DFT results

tetragonal Ag₂CoNiAl₄ (space group P4mm) / r²SCAN / N(E) within ~0.2 eV of E_F: 0.262 states/eV per atom / spin polarization near the Fermi level: 8.78 % / Hill-averaged shear modulus G_H: 58.17 GPa / E_VRH: 152.2 GPa / elastic stiffness c11: 212.7 GPa / elastic stiffness c12: 89.62 GPa
rhombohedral H₆VO₃F₃ (space group R3m) / HSE03 / calculated VBM–CBM gap: 3.39 eV
tetragonal Sc₅Ag₄Al (space group P4/mmm) / MACE-MPA-0 (machine-learned potential) (remark: without LO-TO splitting) / maximum zone-center phonon frequency (no LO-TO splitting): 250 1/cm
rhombohedral Ni₂AuSn₄ (space group R3̄m), under an applied pressure of 16 GPa / r²SCAN / a-axis length: 4.074 Å / unit cell dimension c: 25.66 Å / crystal density: 10.66 g/cm^3 / average distance from each atom to its closest neighbor: 2.540 Å / shortest center-to-vertex distance in the Ni coordination polyhedron: 2.502 Å / longest Ni bond length in the first coordination shell: 2.608 Å; vs experiment: Ni2AuSn4 (R-3m) at ambient pressure: a = 4.226 Å (diffraction)
tetragonal Hf₄MnCu (space group P4/mmm) / HSE06 (remark: doubtful: the run may have ended in a false, metastable or unconverged electronic or spin state) / magnetization M: 0.01 μ_B/atom
monoclinic CrRu₂Pt₆ (space group C2/m), in the unit cell of CrRu₂Rh₆ / PBEsol / N(E) within ~0.2 eV of E_F: 1.090 states/eV per atom
triclinic Hf₃ZrO₈ (space group P1̄) / HSE06 / calculated VBM–CBM gap: 4.83 eV
orthorhombic FeSbP (space group Pmn2₁) / SevenNet-l3i5 (machine-learned potential) / cell volume per atom: 15.9 Å³ per atom
ScRhGe (space group P-62m), -0.8% uniaxial strain along [11-20] / r²SCAN / cell volume per atom: 16.4 Å³ per atom
CoSnNi6 (space group P4/mmm) / SOGGA / reflectance (589 nm): 66.72 % / RI at 589 nm: 2.244 / optical extinction coefficient at a wavelength of 589 nm: 4.056 / RI at 193 nm: 1.278 / optical extinction coefficient at a wavelength of 193 nm: 2.030
monoclinic Sc₂In₂P₃F₃ (space group C2) / evGW0@r2SCAN / calculated direct gap E_g,dir: 1.599 eV / optical transition energy (median): 4.591 eV
orthorhombic Hg₃ZnS₂Se₂ (space group Cmm2) / HSE06 / calculated direct gap E_g,dir: 0.661 eV / optical transition energy (median): 4.334 eV
orthorhombic CsUZrTe₅ (space group Pmma) / HISS / largest single-site spin moment (m_max): 2.070 Bohr magnetons
Sb2O3 (space group P-421c) / PBEsol / effective mass of electrons: 0.30 m0
Bi3InS6 (space group R3m), at 1 GPa / r2SCAN+D3(BJ) / relative volume change: -2.683 %
Eu2In6Cd (space group P-3m1) / r²SCAN / N(E) within ~0.2 eV of E_F: 0.703 states/eV per atom / spin polarization near the Fermi level: 38.82 % / Hill-averaged shear modulus G_H: 17.24 GPa / E_VRH: 45.94 GPa / elastic stiffness c11: 69.93 GPa / elastic stiffness c12: 34.38 GPa
tetragonal Ti₄CuNi (space group P4/mmm) / PBEsol / incompressibility: 145 GPa
tetragonal Fe₄Co₂PdNi (space group P4mm), uniaxial strain ε = -2% along [110] / PBEsol / N(E) within ~0.2 eV of E_F: 0.928 states/eV per atom / spin polarization near the Fermi level: -65.51 % / largest single-site spin moment (m_max): 2.804 Bohr magnetons
triclinic SeS (space group P1), under an applied pressure of 1.5 GPa / HSE06+D3 / a-axis length: 4.258 Å / b lattice parameter: 4.320 Å / unit cell dimension c: 9.251 Å / crystal density: 3.685 g/cm^3 / average distance from each atom to its closest neighbor: 2.149 Å / shortest center-to-vertex distance in the Se coordination polyhedron: 2.204 Å; vs experiment: SeS (phase not stated) at ambient pressure: density = 3.1 g/cm³
orthorhombic Hf₄CO (space group Pmm2) / r²SCAN / formation energy from the elements: -1.30 eV atom⁻¹
tetragonal TiPd₂ (space group I4/mmm), uniaxially strained by +3% along [100], zero transverse strain / WC / N(E) within ~0.2 eV of E_F: 0.705 states/eV per atom / average Fermi velocity: 3.207 10⁵ m/s
orthorhombic HgO / r2SCAN+D4 / effective mass of electrons: 1.18 m0
Cs2KCoC6N6 (space group Fm-3m) / AK13 / one-third of the trace of the high-frequency dielectric tensor: 2.079 / directionally averaged long-wavelength refractive index: 1.442 / refractive index difference n_e − n_o: 0.000
orthorhombic LaSe₅ (space group Cmcm) / HSE06+D3(BJ) / calculated VBM–CBM gap: 0.00 eV
trigonal Ba₃OS₂ (space group P3̄m1), 17% unlike-species pairs, P3m1 ordering / PBEsol / v_t (polycrystal): 2.205 km s⁻¹ / θ_D from the mean sound velocity: 242.8 K
CsK2Cl3 (space group P-3m1) / r²SCAN / cell volume per atom: 34.7 Å³ per atom
tetragonal NbF₅ (space group P4/n) / rev-vdW-DF2 / effective mass of electrons: 3.24 m0
orthorhombic Cd₂HgSeTe₂ (space group Imm2) / HSE06 / N(E) within ~0.2 eV of E_F: 0.302 states/eV per atom
orthorhombic MgMoMn₂B₄ (space group Pmmm) / PBEsol / N(E) within ~0.2 eV of E_F: 0.518 states/eV per atom / Hill-averaged shear modulus G_H: 140.4 GPa / E_VRH: 340.3 GPa / Poisson's ratio (Voigt–Reuss–Hill average): 0.211 / longitudinal sound velocity v_l (polycrystalline): 8.013 km s⁻¹ / v_t (polycrystal): 4.847 km s⁻¹
monoclinic Pd₃Bi₂Se₂ (space group C2/m), uniaxial strain ε = +1.5% along [001] / PET-MAD-S 1.6 (machine-learned potential) / cell volume per atom: 22.5 Å³ per atom
orthorhombic MgGa₂SnN₄ (space group Pmm2), uniaxial strain ε = -3.6% along [010] / SevenNet-l3i5 (machine-learned potential) / cell volume per atom: 12.8 Å³ per atom
Cu2MgCl4 (space group Fmm2) / r²SCAN / calculated VBM–CBM gap: 2.11 eV